Simulation summary

GGA-PBE gives a sheet of VSe2 (+1.5% uniaxial strain along a shortest lattice vector) a density of states within about 0.2 eV of the Fermi level of 0.474 states/eV per atom, a spin polarisation near the Fermi level of -7.14 %, a largest spin moment on one atom of 0.768 μB, an energy relative to the unstrained cell of 1.196 meV/atom and a uniaxial stress, positive in tension of 0.951 N/m. GGA-PBEsol gives Li2PtGa (F-43m) a density of states within about 0.2 eV of the Fermi level of 0.337 states/eV per atom and a mean Fermi velocity of 8.682 10⁵ m/s. GGA-PBEsol gives Mn2FeCo (Pmm2) (-1% [001] uniaxial strain) (remark: doubtful) a density of states within about 0.2 eV of the Fermi level of 1.104 states/eV per atom, a mean Fermi velocity of 2.838 10⁵ m/s, an energy relative to the unstrained cell of 1.438 meV/atom and a uniaxial stress, positive in tension of -4.721 GPa. GGA-PBEsol predicts that Fe3NiB2 (Fmm2) (under biaxial strain of +2% in the (001) plane, other dimensions fixed) has a density of states within about 0.2 eV of the Fermi level of 0.674 states/eV per atom, a spin polarisation near the Fermi level of -16.37 % and a largest spin moment on one atom of 2.006 μB. GGA-PBE gives Pd5InAs (P4/mmm) (+1% equibiaxial strain in (001)) a density of states within about 0.2 eV of the Fermi level of 0.192 states/eV per atom, an energy relative to the unstrained cell of 2.158 meV/atom and a mean in-plane stress, positive in tension of 2.057 GPa. PBE+D3 gives Ba3Al2Si2 (Immm) (+1% equibiaxial strain in (010)) a density of states within about 0.2 eV of the Fermi level of 0.432 states/eV per atom, an energy relative to the unstrained cell of 1.343 meV/atom and a mean in-plane stress, positive in tension of 0.804 GPa. LDA predicts that HfZrTiN3 (Imm2) has a density of states within about 0.2 eV of the Fermi level of 0.371 states/eV per atom. LDA gives delta′-niobium mononitride (P63/mmc) a density of states within about 0.2 eV of the Fermi level of 0.209 states/eV per atom and a mean Fermi velocity of 4.522 10⁵ m/s. PBE+D3(BJ) gives AgGaSSe (Pm) (-2.25% equibiaxial strain in (010)) (remark: doubtful) a density of states within about 0.2 eV of the Fermi level of 0.340 states/eV per atom and an energy relative to the unstrained cell of 7.821 meV/atom. LDA gives GeScSbTe4 (R3m) (+1.6% equibiaxial strain in (0001)) (remark: doubtful) a density of states within about 0.2 eV of the Fermi level of 0.060 states/eV per atom. PBE+D2 predicts that CaAl2Ge2 (P-3m1) has a density of states within about 0.2 eV of the Fermi level of 0.116 states/eV per atom. GGA-PBE gives cubic SrRuO3 (Pm-3m) (remark: not the ground state) a density of states within about 0.2 eV of the Fermi level of 0.397 states/eV per atom, a spin polarisation near the Fermi level of -10.91 % and a largest spin moment on one atom of 1.130 μB. In the lab, SrRuO3 (Pnma) shows an ordered moment of 1.4 μB (for Ru, neutron powder diffraction). GGA-PBEsol gives RhCu2Al (P4/mmm) a density of states within about 0.2 eV of the Fermi level of 0.243 states/eV per atom and a mean Fermi velocity of 6.433 10⁵ m/s. AM05 gives Hg2SeTe (P4/mmm) a density of states within about 0.2 eV of the Fermi level of 0.536 states/eV per atom and a mean Fermi velocity of 7.135 10⁵ m/s. GGA-PBEsol predicts that potassium ferrite (Fd-3m) (remark: not the ground state) has a density of states within about 0.2 eV of the Fermi level of 0.551 states/eV per atom, a spin polarisation near the Fermi level of -48.78 % and a largest spin moment on one atom of 2.355 μB. In the lab, KFeO2 (Pbca) shows an ordered moment of 3.91 μB (for Fe). GGA-PBEsol gives MoTiN (Pmn21) a density of states within about 0.2 eV of the Fermi level of 0.528 states/eV per atom. RPBE predicts that AuCu6 (R-3m) (-0.5% [0001] uniaxial strain) has a density of states within about 0.2 eV of the Fermi level of 0.302 states/eV per atom. rev-vdW-DF2 gives CrMoN3F3 (Cm) a density of states within about 0.2 eV of the Fermi level of 0.208 states/eV per atom, a spin polarisation near the Fermi level of 43.26 % and a largest spin moment on one atom of 1.041 μB. LDA predicts that KGeAsI2 (P-6m2) (at 1.5 GPa) has a density of states within about 0.2 eV of the Fermi level of 1.126 states/eV per atom. RPBE predicts that YPdGaO4 (I4mm) (remark: doubtful) has a density of states within about 0.2 eV of the Fermi level of 0.123 states/eV per atom. GGA-PBE predicts that WSiC2 (P63mc) has a density of states within about 0.2 eV of the Fermi level of 0.475 states/eV per atom. r2SCAN+D3(BJ) gives GaAlNP (Pm) a density of states within about 0.2 eV of the Fermi level of 0.054 states/eV per atom. WC gives LuIn2Ga (P4/mmm) (+1.6% [100] uniaxial strain) a density of states within about 0.2 eV of the Fermi level of 0.395 states/eV per atom and a mean Fermi velocity of 7.481 10⁵ m/s. TPSS gives TaMo7 (C2/m) a density of states within about 0.2 eV of the Fermi level of 0.540 states/eV per atom.